Computed values

PbSnTa6 (Pm-3), neutral Vac_Sn defect, 32-atom simulation cell, with respect to the elemental phases
functional: PET-OMat-S (machine-learned potential)
defect formation energy: 4.16 eV

CuNiCo3 (Imm2)
functional: PBE
unit-cell parameter a: 2.496 Å
cell parameter along the b axis: 3.538 Å
c-axis lattice parameter: 12.55 Å
density: 8.963 g/cm3
⟨d_NN⟩: 2.453 Å
minimum atomic pair distance r_min: 2.410 Å

ordered K0.5Li0.5AuS (Amm2)
functional: HSE06
calculated band gap E_g: 2.80 eV

ordered Ge0.75Si0.25 (P63mc), (10-10)-oriented surface, 13.9 Å film with H-terminated surfaces
functional: HSE06@PBE
valence band maximum below the vacuum level: 4.70 eV

vanadium diselenide (VSe2) (P-3m1), Cl_Se defect, biaxial ε_∥ = +1.5% on (0001), doping level 1/16
functional: PBE+D3(BJ)
ΔE_sub: -0.78 eV

NbLuS6 (Pm)
functional: SevenNet-l3i5+D3(BJ) (machine-learned potential)
Voigt–Reuss–Hill shear modulus: 17.43 GPa
Hill Young's modulus E_H: 45.50 GPa
Poisson's ratio ν_H in the Hill approximation: 0.305

ordered Mg0.25Hg0.25Zn0.5S (P3m1), Cl_S defect (next to 3 Hg and 1 Zn), 1 of 16 replaced
functional: PBE
ΔE_sub: 0.26 eV

SrCaH4 (Pmc21)
functional: LDA
remark: doubtful: it includes the strain energy of another functional's geometry
heat of formation: -0.71 eV/atom

Ta3Se4S2, sheet
functional: PBEsol
work function φ: 4.85 eV

rhombohedral KO3Br (No. 160), rubidium on the potassium site, substitution level 1/7
functional: r²SCAN
calculated largest gap near E_F: 4.093 eV
calculated energy separation between the highest filled and lowest empty states: 4.093 eV

Al5Cu3Ru2 (P4/mmm), Sn_Al defect (next to 6 Al and 8 Ru), 1 of 20 replaced
functional: vdW-DF2
remark: doubtful: it includes the strain energy of another functional's geometry
ΔE_sub: 2.32 eV

Sr2TiMnO6 (Fm-3m)
functional: LDA
remark: not the ground state
calculated largest gap near E_F: 0.427 eV
calculated energy separation between the highest filled and lowest empty states: 0.427 eV

Fe2Ni (C2/m), (100) surface, 12.3 Å film
functional: PBEsol
surface energy σ: 2.46 J/m2

HfZrN2 (C2/m)
functional: PBE
calculated band gap E_g: 0.00 eV

Te2Se (C2)
functional: r2SCAN+D3(BJ)
average volume per atom: 31.2 Å3/atom

Bi2Hg3S2Cl8 (C2/m)
functional: SCAN
calculated band gap E_g: 3.25 eV
lab value: band gap = 3.26 eV (optical measurement)

strontium gallium tantalate (Sr2GaTaO6) (I4/m), (1 0 0)-oriented surface, film thickness 8.3 Å
functional: HSE03
valence band maximum below the vacuum level: 6.66 eV

ordered Si1.5Ge0.5N2O (P1)
functional: r²SCAN
mean Si–neighbor distance (4 nearest neighbors): 1.701 Å

K2NaAlAs2 (Ibam)
functional: PBE
average volume per atom: 28.0 Å3/atom

ordered Cd0.75Hg0.25Te0.75S0.25 (Cm)
functional: PBEsol+D3(BJ)
remark: doubtful: it includes the strain energy of another functional's geometry
mixing enthalpy with respect to Cm Cd3HgTe4 and Cm Cd3HgS4: 27.32 meV per atom

D022 TaAl3 (I4/mmm), (100) surface, 3.9 Å film
functional: PET-OMat-S (machine-learned potential)
surface energy σ: 1.85 J/m2

Si2CGe (P3m1), neutral C_Si defect (3-fold site), periodic cell with 36 atoms
functional: r2SCAN+D3(BJ)
electronic density of states near the Fermi level (within about 0.4 eV): 0.247 states/eV per atom

zinc-blende gallium(III) arsenide, (1 1 0)-oriented surface, film thickness 6.1 Å
functional: PBEsol
electron affinity: 4.68 eV
lab value: electron affinity = 4.07 eV (single crystal, (110) face, photoelectric threshold minus gap)

SnGeSeTe (R3m), (11-20) surface, 6.4 Å film
functional: vdW-DF-C09
remark: doubtful: it includes the strain energy of another functional's geometry
surface energy σ: 0.59 J/m2